First-principles data

Compound & Space group & Case & Functional & Remark & Highest Γ-point phonon frequency [cm-1] & experiment \\
\hline
AlTiCo & #107 & - & DFT-PBEsol & without LO-TO splitting & 356 & - \\
potarite (PdHg) & P4/mmm & +1.5% biaxial strain in the (001) plane & PET-OMat-S (machine-learned potential) & without LO-TO splitting & 145 & - \\
hieratite (K₂SiF₆) & - & +3% uniaxial strain along [111] & DFT-PBEsol & without LO-TO splitting & 718 & unstrained K2SiF6 (Fm-3m): highest zone-centre phonon 740 cm⁻¹ (powder, infrared absorption in Nujol mull) \\
Pb2HfZrO6 & P4/mmm & at 5 GPa & SevenNet-0 (machine-learned potential) & without LO-TO splitting & 774 & - \\
MoSTe & #160 & at 4 GPa & DFT (LDA) & without LO-TO splitting & 433 & - \\
Pt4Na7Sb & R3 & - & MACE-MPA-0 (machine-learned potential) & without LO-TO splitting & 210 & - \\
MoSSe & - & sheet & WC & without LO-TO splitting & 439 & - \\
sulvanite-type Cu3TaSe4 & P-43m & +2.4% uniaxial strain along [111] & DFT-PBEsol & without LO-TO splitting & 279 & - \\
ZnMgO₂ & #156 & +3% biaxial strain in the (11-20) plane & rigid-ion Morse (force field) & without LO-TO splitting & 617 & - \\
Sb₂Te₃ & #166 & - & DFT (LDA) & without LO-TO splitting & 167 & highest zone-centre phonon 165 cm⁻¹ (rhombohedral, Raman spectroscopy) \\
2H-Ag & - & - & DFT-PBE & without LO-TO splitting & 158 & - \\
Ge₃N₄ & #159 & - & DFT-PBE & without LO-TO splitting & 851 & Ge3N4 (Fd-3m): highest zone-centre phonon 856 cm⁻¹ (powder, Raman spectroscopy) \\
TiGe₂O₆ & #21 & - & rigid-ion Morse (force field) & without LO-TO splitting & 1038 & - \\
HfNiGe & F-43m & +2% biaxial strain in the (001) plane & MACE-MPA-0+D3(BJ) (machine-learned potential) & without LO-TO splitting & 222 & - \\
SiGe & Pmma & -1% biaxial strain in the (001) plane & Tersoff (force field) & without LO-TO splitting & 519 & Si0.5Ge0.5 (diamond-type random alloy, Fd-3m): highest zone-centre phonon 490 cm⁻¹ (film, 300 K, Raman scattering) \\
GaInBN3 & P3m1 & - & PET-OMAD-S (machine-learned potential) & without LO-TO splitting & 1114 & - \\
Ni₂PdRuSi₄ & #6 & - & SevenNet-l3i5 (machine-learned potential) & doubtful: it relaxed to a cell whose proportions differ from the given one's by over 8%; without LO-TO splitting & 380 & - \\
Al₂NiTi & #139 & - & DFT-PBE & without LO-TO splitting & 341 & - \\
C11b NbSi2 & I4/mmm & - & DFT-r2SCAN & without LO-TO splitting & 329 & - \\
β-H₂NiO₂ & - & +0.75% biaxial strain in the (0001) plane & r²SCAN+rVV10 & without LO-TO splitting & 3749 & unstrained H2NiO2 (beta, brucite type, P-3m1): highest zone-centre phonon 3636 cm⁻¹ (powder, 300 K, FTIR transmission) \\
stannite-type SnZnCu₂Se₄ & - & - & DFT-PBE & without LO-TO splitting & 213 & SnZnCu2Se4 (I-4): highest zone-centre phonon 236 cm⁻¹ (powder, Raman) \\
MoZrK₂O₆ & #123 & - & DFT-PBE & without LO-TO splitting & 767 & - \\
SnSiS₄ & #5 & - & SevenNet-l3i5 (machine-learned potential) & without LO-TO splitting & 494 & - \\
HgLiP & #216 & +1% biaxial strain in the (111) plane & DFT (LDA) & doubtful: the k-mesh, or the interpolation on it, may be too coarse; without LO-TO splitting & 271 & - \\
MoW₂Si₆ & #21 & +2.4% biaxial strain in the (100) plane & PET-OMat-S (machine-learned potential) & without LO-TO splitting & 387 & - \\
M'-TaDyO₄ & - & - & CHGNet 0.3.0 (machine-learned potential) & without LO-TO splitting & 777 & - \\
NaRb₅Se₃ & #189 & - & PET-OMAD-S (machine-learned potential) & without LO-TO splitting & 229 & - \\
PbCsClI₂ & #47 & - & DFT-PBE & without LO-TO splitting & 97 & - \\
tetragonal GeO₂ & - & +2.25% biaxial strain in the (110) plane & DFT-PBE & without LO-TO splitting & 752 & unstrained GeO2 (rutile-type, P42/mnm): highest zone-centre phonon 873 cm⁻¹ (300 K, micro-Raman spectroscopy) \\
YSiGeNbS₈ & #119 & - & DFT (LDA) & without LO-TO splitting & 599 & - \\
WMoS4 & P-6m2 & -1% uniaxial strain along [11-20] & GFN1-xTB (tight binding) & doubtful: it relaxed to a cell whose proportions differ from the given one's by over 8%; without LO-TO splitting & 447 & - \\
CuAl₂ & #139 & at 6 GPa & DFT-PBEsol & without LO-TO splitting & 308 & - \\